Calculated properties

r²SCAN run on MgLa2SnO6 (space group R-3, No. 148), uniaxial [0001] strain of +1.6% finished: lattice parameter a = 5.689 Å, c = 13.93 Å, crystallographic density D_x = 6.593 g cm⁻³, average nearest-neighbor distance = 2.122 Å, shortest La–neighbor distance in the first coordination shell = 2.379 Å, longest center-to-vertex distance in the La coordination polyhedron = 2.379 Å
r²SCAN run on Zr3GeO8 (space group I-42m, No. 121), (110) in-plane biaxial strain of +2% finished: lattice parameter a = 5.027 Å, c = 10.70 Å, crystallographic density D_x = 5.827 g cm⁻³, average nearest-neighbor distance = 1.948 Å, shortest Ge–neighbor distance in the first coordination shell = 1.772 Å, longest center-to-vertex distance in the Ge coordination polyhedron = 1.791 Å [measured: unstrained Zr3GeO8 (I-42m): a = 5.005, c = 10.452 Å (diffraction)]
r²SCAN run on A15 Mo3Ge finished: lattice parameter a = 4.933 Å, crystallographic density D_x = 9.976 g cm⁻³, average nearest-neighbor distance = 2.539 Å, average bond length from Ge to its 12 closest atoms = 2.757 Å [measured: a = 4.933 Å (A15), density 9.7 g/cm³ (cubic)]
HSE06 run on ordered Al0.6Ga0.4Sb0.4As0.6 (space group Cm, No. 8) finished: lattice parameter a = 13.77 Å, cell length b = 4.154 Å, c = 10.15 Å, crystallographic density D_x = 4.530 g cm⁻³, average nearest-neighbor distance = 2.499 Å, β angle of the conventional unit cell = 119.6 °
r²SCAN run on ordered Ga0.2Al0.8P0.8Sb0.2 (space group R3m, No. 160) finished: lattice parameter a = 3.963 Å, c = 48.75 Å, crystallographic density D_x = 3.181 g cm⁻³, average nearest-neighbor distance = 2.393 Å
PBEsol run on NbRh2Zn (space group Immm) finished: lattice parameter a = 4.332 Å, cell length b = 4.332 Å, c = 6.144 Å, crystallographic density D_x = 10.49 g cm⁻³, average nearest-neighbor distance = 2.655 Å, average bond length from Nb to its 8 closest atoms = 2.655 Å
r²SCAN run on ordered Ge0.25Si0.75 (space group P-4m2, No. 115) finished: lattice parameter a = 3.884 Å, c = 5.485 Å, crystallographic density D_x = 3.149 g cm⁻³, average nearest-neighbor distance = 2.369 Å, shortest Si–neighbor distance in the first coordination shell = 2.361 Å, longest center-to-vertex distance in the Si coordination polyhedron = 2.393 Å
r²SCAN run on RhAl3S6 (space group R-3), -0.8% uniaxial strain along [0001] finished: lattice parameter a = 6.018 Å, c = 16.69 Å, crystallographic density D_x = 3.581 g cm⁻³, average nearest-neighbor distance = 2.380 Å, shortest S–neighbor distance in the first coordination shell = 2.376 Å, longest center-to-vertex distance in the S coordination polyhedron = 2.447 Å
r²SCAN run on MgZn2O3 (space group I-4m2, No. 119), (001) in-plane biaxial strain of +2% finished: lattice parameter a = 3.301 Å, c = 13.11 Å, crystallographic density D_x = 4.719 g cm⁻³, average nearest-neighbor distance = 1.976 Å, shortest O–neighbor distance in the first coordination shell = 1.969 Å, longest center-to-vertex distance in the O coordination polyhedron = 1.987 Å
r²SCAN run on Nb4VCrC2N4 (space group Cm, No. 8), (100) in-plane biaxial strain of +3% finished: lattice parameter a = 5.757 Å, cell length b = 5.755 Å, c = 7.896 Å, crystallographic density D_x = 7.192 g cm⁻³, average nearest-neighbor distance = 2.191 Å, shortest Cr–neighbor distance in the first coordination shell = 2.141 Å
r²SCAN run on Fr2PdH6 (space group Fm-3m, No. 225), 2 GPa finished: lattice parameter a = 8.819 Å, crystallographic density D_x = 5.409 g cm⁻³, average nearest-neighbor distance = 1.969 Å, shortest H–neighbor distance in the first coordination shell = 1.625 Å, longest center-to-vertex distance in the H coordination polyhedron = 1.625 Å, ΔV/V = -11.18 %
HSE06 run on CaMnF6 (space group R-3), +0.5% biaxial strain in the (0001) plane finished: lattice parameter a = 5.581 Å, c = 14.03 Å, crystallographic density D_x = 2.752 g cm⁻³, average nearest-neighbor distance = 1.857 Å, shortest F–neighbor distance in the first coordination shell = 1.799 Å, longest center-to-vertex distance in the F coordination polyhedron = 1.799 Å [measured: unstrained CaMnF6 (LiSbF6 type, R-3): a = 5.21, c = 14.13 Å, density 3.07 g/cm³ (powder, X-ray density)]
r²SCAN run on ordered In0.5Ga0.5P0.5Sb0.5 (space group Pmm2, No. 25), (100) in-plane biaxial strain of +1% finished: lattice parameter a = 4.181 Å, cell length b = 4.309 Å, c = 6.118 Å, crystallographic density D_x = 5.081 g cm⁻³, average nearest-neighbor distance = 2.540 Å, shortest Ga–neighbor distance in the first coordination shell = 2.459 Å
r²SCAN run on RhPdZnAl (space group P4mm, No. 99) finished: lattice parameter a = 3.021 Å, c = 5.957 Å, crystallographic density D_x = 9.213 g cm⁻³, average nearest-neighbor distance = 2.582 Å, shortest Pd–neighbor distance in the first coordination shell = 2.626 Å, longest center-to-vertex distance in the Pd coordination polyhedron = 3.047 Å
r²SCAN run on stannite Cu2ZnGeSe4 (space group I-42m, No. 121), (001) in-plane biaxial strain of +1% finished: lattice parameter a = 5.634 Å, c = 11.06 Å, crystallographic density D_x = 5.497 g cm⁻³, average nearest-neighbor distance = 2.411 Å, shortest Zn–neighbor distance in the first coordination shell = 2.488 Å, longest center-to-vertex distance in the Zn coordination polyhedron = 2.488 Å [measured: unstrained Cu2ZnGeSe4 (stannite, I-42m): a = 5.622, c = 11.06 Å (300 K); unstrained Cu2ZnGeSe4 (tetragonal stannite, I-42m): density 5.5 g/cm³ (observed)]
HSE06 run on CdLa2SiO6 (space group R-3, No. 148) finished: lattice parameter a = 5.664 Å, c = 13.25 Å, crystallographic density D_x = 6.961 g cm⁻³, average nearest-neighbor distance = 1.964 Å
HSE06 run on Ga3BP4 (space group Amm2, No. 38) finished: lattice parameter a = 3.690 Å, cell length b = 7.407 Å, c = 10.55 Å, crystallographic density D_x = 3.960 g cm⁻³, average nearest-neighbor distance = 2.176 Å
r²SCAN run on CuCdGaS3 (space group Cm, No. 8), (001) in-plane biaxial strain of -3% finished: lattice parameter a = 12.47 Å, cell length b = 3.733 Å, c = 5.724 Å, crystallographic density D_x = 4.710 g cm⁻³, average nearest-neighbor distance = 2.299 Å, shortest Ga–neighbor distance in the first coordination shell = 2.243 Å
HSE06 run on ordered Zn0.2Cd0.8S0.4Se0.6 (space group R3m, No. 160) finished: lattice parameter a = 4.197 Å, c = 51.91 Å, crystallographic density D_x = 5.133 g cm⁻³, average nearest-neighbor distance = 2.548 Å, shortest Cd–neighbor distance in the first coordination shell = 2.538 Å, longest center-to-vertex distance in the Cd coordination polyhedron = 2.651 Å
r²SCAN run on CaTaN2 (space group R-3m) finished: lattice parameter a = 3.164 Å, c = 16.63 Å, crystallographic density D_x = 8.605 g cm⁻³, average nearest-neighbor distance = 2.236 Å
rVV10 run on TiZr2S2Se4 (space group C2/m, No. 12), (010) in-plane biaxial strain of +1.5% finished: lattice parameter a = 13.84 Å, cell length b = 3.694 Å, c = 8.943 Å, crystallographic density D_x = 4.591 g cm⁻³, average nearest-neighbor distance = 2.597 Å, shortest Zr–neighbor distance in the first coordination shell = 2.571 Å
r²SCAN run on InGa2Al3P6 (space group P-4m2, No. 115), 0.5 GPa finished: lattice parameter a = 3.904 Å, c = 16.59 Å, crystallographic density D_x = 3.421 g cm⁻³, average nearest-neighbor distance = 2.379 Å, shortest Ga–neighbor distance in the first coordination shell = 2.374 Å, longest center-to-vertex distance in the Ga coordination polyhedron = 2.374 Å
r²SCAN run on InAl2N3 (space group P-3m1), at 12 GPa finished: lattice parameter a = 2.955 Å, c = 7.346 Å, crystallographic density D_x = 6.299 g cm⁻³, average nearest-neighbor distance = 2.064 Å, shortest N–neighbor distance in the first coordination shell = 2.024 Å, longest center-to-vertex distance in the N coordination polyhedron = 2.237 Å
r²SCAN run on Ge3Si2C (space group I-4m2, No. 119) finished: lattice parameter a = 3.697 Å, c = 15.81 Å, crystallographic density D_x = 4.396 g cm⁻³, average nearest-neighbor distance = 2.239 Å, shortest C–neighbor distance in the first coordination shell = 2.138 Å, longest center-to-vertex distance in the C coordination polyhedron = 2.138 Å